{"formula": "Mg2Cd5STe6", "sg": "Cm", "xc": "PET-MAD-S 1.6 (machine-learned potential)", "volume [Å³/atom]": 33}
{"formula": "monoclinic Pd3Zn8", "sg": "C2/m", "xc": "HSE", "volume [Å³/atom]": 14}
{"formula": "cubic CrCo3", "sg": "Pm-3m", "xc": "MACE-MPA-0 (machine-learned potential)", "volume [Å³/atom]": 11}
{"formula": "trigonal Ga5AlB2N8", "sg": "P3m1", "case": "under 6 GPa", "xc": "MACE-MPA-0 (machine-learned potential)", "volume [Å³/atom]": 10}
{"formula": "tetragonal Sn5Si3", "sg": "P-4m2", "xc": "r²SCAN", "volume [Å³/atom]": 29}
{"formula": "tetragonal BaMg2Cu3", "sg": "P4/mmm", "xc": "r²SCAN+rVV10", "volume [Å³/atom]": 19}
{"formula": "In2Te", "sg": "Cmcm", "case": "at 1 GPa", "xc": "HSE", "volume [Å³/atom]": 30}
{"formula": "PbS", "sg": "Pm-3m", "xc": "HSE", "volume [Å³/atom]": 24, "observed": "PbS (Fm-3m): volume = 25.86 Å³/atom (120 K, diffraction)"}
{"formula": "tetragonal Ca3HfTiO7", "sg": "I4mm", "xc": "MACE-MPA-0 (machine-learned potential)", "volume [Å³/atom]": 13}
{"formula": "FeZnPb2O6", "sg": "R3", "xc": "PET-OMat-S (machine-learned potential)", "volume [Å³/atom]": 13}
{"formula": "trigonal CsMgBiBr6", "sg": "P-31c", "xc": "r²SCAN", "volume [Å³/atom]": 41}
{"formula": "monoclinic Ga2Al4P5As", "sg": "Cm", "case": "under biaxial strain of +3% in the (001) plane", "xc": "GGA-PBEsol", "volume [Å³/atom]": 21}